crystal & symmetry & system & theory & remark & result & experiment \\
\hline
SiO2 & P1 & neutral H interstitial, 24-atom cell, Si-rich & SCAN & doubtful: it includes the strain energy of another functional's geometry & defect formation enthalpy ΔHf 2.26 eV & - \\
orthorhombic WTeMo₂O₁₂ & Imm2 & - & GGA-PBE & doubtful & directional harmonic mean hole mass ⟨1/mh*⟩⁻¹ 1.716 mₑ & - \\
monoclinic B₂NAs (010) surface & Cm & 5.6 Å film & GGA-PBE & - & avg. NN distance rNN 1.606 Å; geometric slab thickness excluding atomic radii 4.932 Å; shortest interatomic distance d_min 1.434 Å & - \\
lithium iodide (LiI) & - & thin film exposing the (001) face, about 15 Å thick & HSE06@PBE & - & ionization energy 6.56 eV & - \\
InAlO3 & R3c & - & DFT-LDA & - & total (electronic + ionic) dielectric constant 12.8 & - \\
monoclinic BiSb₃SeTe₅ & Cm & two-dimensional (2D) nanosheet, 2 layers & PBE+D3(BJ) & - & ionization energy 4.75 eV & - \\
proustite silver thioarsenite & - & neutral Asᵢ, 28-atom cell & PBE+D3(BJ) & - & calculated widest band gap in the vicinity of the Fermi level 0.750 eV; calculated E_LUMO − E_HOMO 0.000 eV & undoped Ag3AsS3 (R3c): optical gap 2.01 eV (with the transitions taken as indirect, at an unstated temperature, from a Tauc plot) \\
monoclinic ordered W₀.₂₅Mo₀.₇₅Se₀.₅Te₁.₅ & Pm & - & DFT-LDA & doubtful: it includes the strain energy of another functional's geometry & formation energy -0.34 eV per atom & - \\
monoclinic ordered BiI₀.₇₅Br₀.₂₅ & Cm & Pb_{Bi} (site 3 of 4), 1 in 12 & PBE+D3(BJ) & - & lattice parameter a 14.37 Å; b 4.365 Å; cell length c 10.43 Å; average distance from the dopant site to its 5 nearest neighbors 3.195 Å; per-atom volume change ΔV/V0 -0.198 % & - \\
rhombohedral ordered Ga₀.₅Al₁.₅O₃ & R3 & neutral V_{Ga}, 40-atom cell, from the pure elements & GGA-PBEsol & doubtful: it includes the strain energy of another functional's geometry & defect formation enthalpy ΔHf 9.02 eV & - \\
tetragonal lutetium nickel borocarbide (LuNi₂B₂C) & I4/mmm & Al_{Ni}, 25% Al & rSCAN & - & D(E) averaged from about 0.4 eV below to about 0.4 eV above EF 0.319 states/eV per atom & - \\
trigonal Co₂NiSi₆ & P3̄m1 & - & GGA-PBE & - & D(E) averaged from about 0.2 eV below to about 0.2 eV above EF 0.230 states/eV per atom & - \\
orthorhombic ordered Sn₀.₅Ge₀.₂₅Si₀.₂₅O₂ & Cmmm & Sb_{Sn}, 1 in 4 & revTPSS & - & calculated widest band gap in the vicinity of the Fermi level 0.612 eV; calculated E_LUMO − E_HOMO 0.000 eV & - \\
zinc-blende aluminum antimonide (110) surface & - & 4.4 Å film & RPBE+D3 & - & electron affinity χ 3.64 eV & electron affinity 3.65 eV (single crystal, (110) face, photoelectric threshold minus gap) \\
monoclinic tungsten diarsenide (WAs₂) & C2/m & (100) facet, 12.0 Å film & r2SCAN meta-GGA & - & vacuum work function 4.75 eV & - \\
monoclinic ordered Cd₀.₆Hg₀.₄S₀.₈Se₀.₂ & Cm & neutral Cuᵢ, 30-atom cell, from the pure elements & GGA-PBE & doubtful & defect formation enthalpy ΔHf 1.03 eV & - \\